DFT results

Cs2InCl5 (P4/mmm, #123) by DD-RSH-CAM → computed Eg^dir 6.644 eV
ordered Al0.25Ga0.75N (Amm2, #38) by TASK → computed Eg^dir 3.611 eV; vs experimental value: Al0.25Ga0.75N (alloy, P63mc): band gap 3.95 eV (film, 106 nm, 300 K, spectroscopic ellipsometry)